First-principles data

rhombohedral Lu₂NS [R3m] | GGA-PBEsol | mean density of states in a window of roughly ±0.2 eV centred on EF: 0.381 states/eV per atom | average electron speed at the Fermi level: 4.330 10⁵ m/s | Voigt–Reuss–Hill shear modulus: 96.49 GPa | Young's modulus E in the Hill approximation: 234.4 GPa | stiffness matrix element C11: 251.0 GPa | stiffness matrix element C12: 75.87 GPa
bismuthinite (Bi2S3) [Pnma] | PET-OMat-S+D3(BJ) (machine-learned potential) | average volume per atom: 24.2 Å3/atom; vs experiment: volume 25.11 Å³/atom (diffraction)
trigonal sodium lithium beryllium antimonide NaLiBe₂Sb₂ [P3̄m1] | PET-OMat-S (machine-learned potential) | average volume per atom: 20.0 Å3/atom
GaAl2As2Bi [Cm] | SCAN | theoretical Eg^dir: 0.448 eV
monoclinic calcium molybdenum oxide Ca₂MoO₅ [C2], under 6 GPa pressure | HSEsol | lowest zone-center optical phonon frequency (negative if imaginary): 163.5 cm⁻¹
WIn2SbO8 [Cmmm] | MS1 | formation energy per atom: -1.72 eV per atom
CdZn3Se3Te [Pmm2], +1.2% uniaxial strain along [010] | r²SCAN-L | ΔE vs. the undeformed cell: 0.729 meV/atom | σ (uniaxial, tension positive): 0.711 GPa
orthorhombic hafnium oxide Hf₂O [Pnnm] | r²SCAN | electron-phonon interaction constant lambda: 0.226 | electron mean free path λ (300 K): 10.45 nm
tetragonal MgZn₄SSe₄ [I4̄m2] | HSE (remark: without LO-TO splitting) | highest optical phonon frequency at Γ: 345 cm⁻¹
In2PbGeI4Br2 [Cm] | vdW-DF3-opt1 | theoretical E_gap: 1.32 eV
hexagonal Ti₃Pd₃GeSi₂ [P6̄2m] | PET-OMat-S (machine-learned potential) | lowest zone-center optical phonon frequency (negative if imaginary): 90.59 cm⁻¹
LaAlOTe2 [Pca21] | GGA-PBEsol | average volume per atom: 24.4 Å3/atom
Cu2TeI2Br4 [P-1] | r²SCAN+D3(BJ) | formation energy per atom: -0.48 eV per atom
cubic intermetallic Mn₂CoGa [F4̄3m], +3.6% equibiaxial strain in (001), other strain components zero | HSE | net magnetization: 2.60 Bohr magnetons per atom; vs experiment: unstrained Mn2CoGa (F-43m): saturation moment per atom 0.525 μB (5 K, magnetometry)
AuBGeO4 [I-4] | r²SCAN0 | theoretical E_gap: 3.01 eV
trigonal intermetallic Fe₂CoIr₆ [P3̄1m], (0001) in-plane biaxial strain of +4.5% | TM | net magnetization: 0.84 Bohr magnetons per atom
orthorhombic calcium magnesium mercury fluoride CaMgHgF₆ [Imm2] | HSE | me*: 0.61 m0
monoclinic MgZn₃Se₂Te₂ [Pm] | GGA-PBEsol | formation energy per atom: -0.64 eV per atom
orthorhombic boron nitride (BN) [Fmm2], strained +1.5% in shear between [100] and [010] | HISS | theoretical E_gap: 5.29 eV; vs experiment: unstrained BN (h-BN, P63/mmc): band gap 5.9 eV (approximate)
orthorhombic intermetallic TaRh₂ [Cmmm], (001) in-plane biaxial strain of +1.6% | HSEsol+SOC | mean density of states in a window of roughly ±0.2 eV centred on EF: 0.299 states/eV per atom | ΔE vs. the undeformed cell: 10.16 meV/atom | direction-averaged in-plane stress σip (positive for tension): 6.806 GPa
tetragonal Pb₃SnSeTe₃ [P4/mmm], (001) in-plane biaxial strain of +3% | DFT-LDA | average volume per atom: 32.8 Å3/atom
Li2BaTiO4 [I-42m] | MGGAC | directionally averaged hole effective mass (harmonic mean): 1.415 m0
monoclinic cesium potassium gold phosphide CsKAuP [P2₁/m] | PET-OMat-S (machine-learned potential) | Voigt–Reuss–Hill shear modulus: 3.73 GPa | Young's modulus E in the Hill approximation: 10.31 GPa | maximum phonon frequency at Γ (simulation cell): 280.7 cm⁻¹ | Poisson's ratio (Hill): 0.383 | speed of sound (longitudinal, polycrystalline): 1.990 km/s | polycrystalline transverse sound velocity: 0.866 km/s
trigonal magnesium mercury zinc sulfide Mg₂HgZn₃S₆ [P3m1] | PET-OMat-S (machine-learned potential) | bulk modulus B: 59 GPa
rhombohedral Al₃GaSb₃P [R3m] | PET-OMat-S (machine-learned potential) | bulk modulus B: 54 GPa
tetragonal magnesium mercury zinc telluride MgHgZn₂Te₄ [P4̄m2] | M11-L | theoretical E_gap: 1.91 eV
monoclinic CaClI [C2/m] | EV93 | ⟨ε∞⟩: 3.000 | polarization-averaged long-wavelength refractive index: 1.732
trigonal calcium magnesium palladium germanide CaMgPd₂Ge₂ [P3̄m1] | HSE (remark: doubtful: it includes the strain energy of another functional's geometry) | formation energy per atom: -0.75 eV per atom
cubic intermetallic WMnMoAl [F4̄3m] | HSE | bulk modulus B: 190 GPa
rhombohedral HfSi₃C₄ [R3m] | HSE (remark: doubtful: the cell is unstable against strain in DFT) | stiffness matrix element C11: 368.1 GPa | stiffness matrix element C12: 133.7 GPa | stiffness matrix element C13: 79.20 GPa | stiffness matrix element C33: 485.6 GPa | stiffness matrix element C44: -231.8 GPa
trigonal MgCdSSe [P3m1], under 3 GPa pressure | r²SCAN (remark: without LO-TO splitting) | highest optical phonon frequency at Γ: 350 cm⁻¹
Ge5Si2C [Cmm2], at 8 GPa | r²SCAN | first-shell C bond distance (max.): 2.069 Å | volumetric change: -7.003 %